Computed values

a hybrid's calculation of manganese's light (HSE06 ΔSCF on r2SCAN+U's structure, scaled to measurement) run on CdGeTeO6 in P312 finished: Mn²⁺ emission energy = 2.361 eV
r2SCAN+rVV10 run on AsMnO6Pt in P-31c finished: equilibrium crystal shape (ECS) elongation = 1, ECS flatness = 1.341, Wulff area fraction of the main facet family = 60 %, weighted surface energy γ̄ (Wulff shape) = 1.24 J m-2, formation energy E_f of 5 nm NPs = -1.215 eV atom⁻¹, sphericity of the Wulff shape = 0.93
DFT-HSE06 run on AsIn3S3 in Cm finished: calculated E_gap = 1.25 eV
DFT-r2SCAN run on In3Na3O8Pt in R-3m finished: V/N = 12.9 Å3/atom
the study of a defect in HSE06 (with r2SCAN's lattice and size correction) run on LaNb7O12 in P2_1/c, silver interstitial defect (Ag(i)) finished: HSE06 donor charge transition level below the conduction band minimum = 0.42 eV, EA − E_VBM of the defect (HSE06) = 0.81 eV, depth of the deepest CTL from the closest band edge (HSE06 hybrid functional) = 0.42 eV
DFT-r2SCAN run on BiPd6Zr (111) in Fm-3m finished: surface energy γ = 1.20 J m-2
DFT-r2SCAN run on As5Cu6Sr2 (001) in I4/mmm finished: surface energy γ = 0.70 J m-2
DFT-r2SCAN run on Ca4GaLi (110) in F-43m finished: surface energy γ = 0.60 J m-2
DFT-r2SCAN run on MgSe8Zn7 in F-43m finished: E_f = -0.92 eV atom⁻¹
DFT-PBEsol run on Hf3N4Zr (10-10) in P6_3/mmc finished: electron work function = 2.83 eV
DFT-r2SCAN run on Cd4HgS5 (11-20) in R3m finished: molecular H2 adsorption energy (DFT, r2SCAN) = -0.07 eV
DFT-r2SCAN run on Ag2SnSe2S in Cmc21 finished: rigidity modulus = 12 GPa, E-modulus = 33 GPa
r2SCAN+rVV10 run on CuFNbO3 (010) in P-1 finished: E_vac − E_VBM (semilocal DFT) = 6.62 eV, E_vac − E_CBM (semilocal DFT) = 5.49 eV
r2SCAN+rVV10 run on Cs3P2 (010) in C2/c finished: electron work function = 0.95 eV
DFT-r2SCAN run on LiNi6Si4 in P-6m2 finished: V/N = 11.9 Å3/atom
DFT-PBEsol run on BCMo2 in Cmcm finished: magnetic moment per atom = 0.00 Bohr magnetons per atom
DFT-HSE06 run on AgBiMo2O8 in C2/m finished: calculated E_gap = 3.10 eV
r2SCAN+rVV10 run on Mo7TeF48 in Im-3m, (310) surface finished: surface energy γ = 0.04 J m-2
a learned potential, on slabs that it relaxed and DFT didn't run on HgPm4Se3 in I4/mmm, face: (0 0 1) finished: area-weighted surface energy of the Wulff shape (MLIP-relaxed slabs, no DFT relaxation) = 0.86 J m-2, area fraction of the dominant facet family in the Wulff shape (MLIP-relaxed slabs, no DFT relaxation) = 63 %, flatness of the equilibrium crystal shape from slabs relaxed with a machine-learning potential rather than DFT = 1, elongation of the equilibrium crystal shape from slabs relaxed with a machine-learned potential rather than DFT = 1, Wulff particle sphericity Ψ (surface slabs relaxed by a machine-learning force field, not DFT) = 0.82, area fraction of {001} facets in the Wulff shape (MLIP-relaxed slabs, no DFT relaxation) = 31 %
DD-r2SCANH with spin-orbit coupling run on S3Sb4SeTe2 in Pmc2_1 finished: Eg^dir − Eg (DD-r2SCANH) = 0.03 eV
r2SCAN+rVV10, against HSE06's band edges run on Mg2Cd3TeS4 in I-4m2, Li on Cd's site finished: acceptor transition level relative to the valence band maximum = 0.68 eV, energy separation between the deepest defect level and the nearest band edge = 0.68 eV
r2SCAN+rVV10 run on Tl2MnCl4 in P21/m, (111) surface finished: surface energy γ = 0.25 J m-2
DFT-PBEsol run on CoNi7Si8 (1-11) in P-1, no spin finished: surface energy γ = 2.07 J m-2
DFT-r2SCAN run on In2Mo3O12 in Pbcn, interstitial Si finished: excess volume of the cell with one added Si atom over the pristine cell = -46.5 Å³, change in total cell magnetisation on addition of one silicon atom = 2 Bohr magnetons